{"formula": "ZnCrF4", "sg": "P21/c", "xc": "r2SCAN+U", "calculated smallest valence-to-conduction band separation at the same k-point [eV]": 1.31}
{"formula": "La2YRhO6", "sg": "P4/mcc", "xc": "r²SCAN", "calculated smallest valence-to-conduction band separation at the same k-point [eV]": 0.58}
{"formula": "Cs2BaTe2O8", "sg": "Cm", "xc": "HSE", "calculated smallest valence-to-conduction band separation at the same k-point [eV]": 4.84}
{"formula": "MgGa2S4", "sg": "I-4", "xc": "r2SCANh", "calculated smallest valence-to-conduction band separation at the same k-point [eV]": 4.03, "calculated E_gap with SO coupling [eV]": 4.01, "D_calc [g/cm^3]": 3.13, "energy relative to competing phases [meV per atom]": 5}
{"formula": "monoclinic CuFeMgO3", "sg": "No. 10", "xc": "r2SCAN+U", "calculated smallest valence-to-conduction band separation at the same k-point [eV]": 0.89}
{"formula": "orthorhombic Ga2S4Sr", "sg": "No. 40", "xc": "r²SCAN", "calculated smallest valence-to-conduction band separation at the same k-point [eV]": 3.29}
{"formula": "monoclinic O5V2", "sg": "No. 12", "xc": "HSE", "calculated smallest valence-to-conduction band separation at the same k-point [eV]": 1.85, "experimental value": "O5V2 (Pmmn): smallest direct gap 2.3 eV (powder, diffuse reflectance)"}
{"formula": "Li2NiP4O12", "sg": "Pnma", "xc": "HSE", "calculated smallest valence-to-conduction band separation at the same k-point [eV]": 5.82, "D_calc [g/cm^3]": 2.94, "energy relative to competing phases [meV per atom]": 16}
{"formula": "alpha-AlF3", "sg": "R-3c", "xc": "HSE", "calculated smallest valence-to-conduction band separation at the same k-point [eV]": 10.51, "experimental value": "band gap 11.0 eV (approximate value)"}
{"formula": "trigonal ordered Ba0.4Sr0.6O", "sg": "No. 164", "xc": "r²SCAN", "calculated smallest valence-to-conduction band separation at the same k-point [eV]": 2.95}
{"formula": "rhombohedral InKSe2", "sg": "No. 166", "xc": "r²SCAN", "calculated smallest valence-to-conduction band separation at the same k-point [eV]": 1.85, "calculated E_gap with SO coupling [eV]": 1.64, "experimental value": "InKSe2 (C2/c): optical gap 2.71 eV (at an unstated temperature, from a Tauc plot of absorption, on a film), band gap 2.71 eV (film, UV/visible spectroscopy)"}
{"formula": "hexagonal CaFeO4Ru", "sg": "No. 186", "xc": "r2SCAN+U", "calculated smallest valence-to-conduction band separation at the same k-point [eV]": 0.36}
{"formula": "orthorhombic Mg5P2Si", "sg": "No. 59", "xc": "r2SCAN+rVV10", "calculated smallest valence-to-conduction band separation at the same k-point [eV]": 0.80}
{"formula": "trigonal LaO6RuTi", "sg": "No. 149", "xc": "r2SCAN+U", "calculated smallest valence-to-conduction band separation at the same k-point [eV]": 1.59}
{"formula": "orthorhombic BO6PdTa", "sg": "No. 33", "xc": "r²SCAN", "calculated smallest valence-to-conduction band separation at the same k-point [eV]": 1.48}
{"formula": "Cu5O4F", "sg": "P-1", "xc": "HSE", "calculated smallest valence-to-conduction band separation at the same k-point [eV]": 1.48, "D_calc [g/cm^3]": 5.29}
{"formula": "ilmenite-type CaO3Pb", "sg": "No. 148", "xc": "r²SCAN", "calculated smallest valence-to-conduction band separation at the same k-point [eV]": 2.21}
{"formula": "cubic BaO3Tc", "sg": "No. 221", "xc": "HSE", "calculated smallest valence-to-conduction band separation at the same k-point [eV]": 2.79, "D_calc [g/cm^3]": 7.25, "energy relative to competing phases [meV per atom]": -60}
{"formula": "Ba2TaV3O3F18", "sg": "R32", "case": "no spin", "xc": "HSE", "calculated smallest valence-to-conduction band separation at the same k-point [eV]": 5.85, "D_calc [g/cm^3]": 1.40}
{"formula": "monoclinic MoO5Sc2", "sg": "No. 12", "xc": "HSE", "calculated smallest valence-to-conduction band separation at the same k-point [eV]": 1.32, "D_calc [g/cm^3]": 4.84}
{"formula": "CrF", "sg": "Pnma", "xc": "r2SCAN+U", "calculated smallest valence-to-conduction band separation at the same k-point [eV]": 1.25}
{"formula": "cubic O4Ra2Si", "sg": "No. 198", "xc": "HSE", "calculated smallest valence-to-conduction band separation at the same k-point [eV]": 4.82}
{"formula": "monoclinic LaO4V", "sg": "No. 14", "case": "spin polarization neglected", "xc": "r2SCANh", "calculated smallest valence-to-conduction band separation at the same k-point [eV]": 5.00, "D_calc [g/cm^3]": 5.07}
{"formula": "monoclinic CuGa2RhS5", "sg": "No. 6", "xc": "r2SCAN+rVV10", "calculated smallest valence-to-conduction band separation at the same k-point [eV]": 1.01}